{"formula": "ZrNiCuAl", "sg": "No. 216", "xc": "SOGGA11", "remark": "without LO-TO splitting", "highest-frequency Γ mode without LO–TO splitting [cm⁻¹]": 244}
{"formula": "CsMg4PAs2", "sg": "P4/mmm", "case": "+1% biaxial strain in the (100) plane", "xc": "r2SCAN", "minimum optical phonon frequency ω_min at the Γ point (imaginary modes negative) [cm⁻¹]": 37.67, "mean high-frequency relative permittivity": 6.170, "orientationally averaged refractive index in the long-wavelength limit": 2.484}
{"formula": "Pt5Se6Te4", "sg": "P3m1", "case": "+1.5% uniaxial strain along [11-20]", "xc": "HSE06+D3(BJ)", "average DOS within approximately ±0.4 eV of the Fermi level [states/eV per atom]": 0.240, "strain energy [meV/atom]": 2.026, "axial stress under uniaxial loading (tensile positive) [GPa]": 2.167}
{"formula": "ZrTi2Al4", "sg": "No. 139", "xc": "PBEsol", "c33 [GPa]": 196.0, "c44 [GPa]": 79.18, "Poisson's ratio (Hill)": 0.232, "longitudinal acoustic velocity (polycrystalline average) [km s⁻¹]": 7.259, "polycrystalline transverse sound velocity [km s⁻¹]": 4.290, "θD from elastic constants [K]": 551.4}
{"formula": "Ba2MgS2Br2", "sg": "No. 139", "xc": "PET-OMat-S (machine-learned potential)", "remark": "without LO-TO splitting", "highest-frequency Γ mode without LO–TO splitting [cm⁻¹]": 346}
{"formula": "Mo2CSi", "sg": "No. 44", "xc": "r2SCAN", "heat of formation [eV per atom]": 0.07}
{"formula": "NiSi2", "sg": "Fm-3m", "xc": "r²SCAN+rVV10", "volume [A^3/atom]": 12.9, "experiment": "volume 13.17 Å³/atom (diffraction)"}
{"formula": "IrGaO4", "sg": "No. 65", "xc": "r²SCAN+rVV10", "average DOS within approximately ±0.4 eV of the Fermi level [states/eV per atom]": 0.512}
{"formula": "rock-salt barium telluride", "case": "under biaxial strain of +1.5% in the (110) plane", "xc": "PET-OMat-S (machine-learned potential)", "strain energy [meV/atom]": 3.139, "average in-plane stress (tensile positive) [GPa]": 0.741}
{"formula": "lanthanum oxide (La2O3)", "sg": "No. 62", "xc": "r2SCAN", "heat of formation [eV per atom]": -3.61, "experiment": "La2O3 (A-type, P-3m1): formation enthalpy -1794 kJ/mol, or -3.719 eV/atom"}
{"formula": "GaAlN2", "sg": "R3m", "case": "+2.4% biaxial strain in the (0001) plane", "xc": "optB88-vdW", "calculated VBM–CBM gap [eV]": 2.29}
{"formula": "Mg2CdZnO4", "sg": "No. 47", "xc": "rVV10", "minimum optical phonon frequency ω_min at the Γ point (imaginary modes negative) [cm⁻¹]": 110.4}
{"formula": "In2GaAl2P5", "sg": "No. 119", "xc": "PBEsol", "calculated VBM–CBM gap [eV]": 1.40}
{"formula": "MgZr3N", "sg": "Pm-3m", "xc": "SevenNet-0 (machine-learned potential)", "longitudinal acoustic velocity (polycrystalline average) [km s⁻¹]": 6.454, "polycrystalline transverse sound velocity [km s⁻¹]": 3.375, "θD from elastic constants [K]": 420.8}
{"formula": "In4Ga2P3As3", "sg": "P3m1", "case": "at 2 GPa", "xc": "r2SCAN", "volume [A^3/atom]": 24.5}
{"formula": "SrCa2Zn", "sg": "No. 123", "xc": "r2SCAN", "e-ph resistivity at 300 K (I ∥ ab) [μΩ·cm]": 21.55, "ρc (phonon-limited, 300 K) [μΩ·cm]": 16.21, "electron-phonon coupling constant λ": 0.239, "electron mean free path (EMFP) at 300 K [nm]": 10.03}
{"formula": "Ag8SF6", "sg": "R-3", "xc": "PBEsol", "B0 [GPa]": 75}
{"formula": "Sc2ZrTiCu8", "sg": "I4/mmm", "xc": "HSE06", "heat of formation [eV per atom]": -0.20}
{"formula": "bismuth disulfide (BiS2)", "sg": "No. 12", "xc": "LDA", "volume [A^3/atom]": 22.9}
{"formula": "elpasolite (dipotassium sodium hexafluoroaluminate)", "xc": "r2SCAN", "a [Å]": 8.068, "density [g/cm^3]": 3.063, "average nearest-neighbor distance [Å]": 2.063, "experiment": "a = 8.119 Å (cubic Fm3m elpasolite, X-ray diffraction), density 2.99 g/cm³ (elpasolite, measured specific gravity)"}
{"formula": "hafnium molybdate (HfMo2O8)", "sg": "No. 164", "xc": "SevenNet-l3i5+D3(BJ) (machine-learned potential)", "highest phonon frequency at q = 0 for the cell used in the calculation [cm⁻¹]": 979.0}
{"formula": "CdHe2HfF6", "sg": "No. 225", "case": "constrained to the CdHe2TiF6 lattice", "xc": "r2SCAN", "minimum optical phonon frequency ω_min at the Γ point (imaginary modes negative) [cm⁻¹]": -104.5, "mean high-frequency relative permittivity": 2.090, "orientationally averaged refractive index in the long-wavelength limit": 1.446, "birefringence Δn (ne − no)": 0.000}
{"formula": "Nb3CON", "sg": "No. 44", "xc": "MACE-MPA-0 (machine-learned potential)", "remark": "doubtful: it relaxed to a cell whose proportions differ from the given one's by over 8%", "heat of formation [eV per atom]": -0.96}
{"formula": "CoRh3S8", "sg": "No. 166", "xc": "PBEsol+DMFT", "long-time d-shell moment in the paramagnet (maximum over sites) [Bohr magnetons]": 0.162, "largest instantaneous d-electron local moment [Bohr magnetons]": 1.342, "effective mass enhancement": 1.074}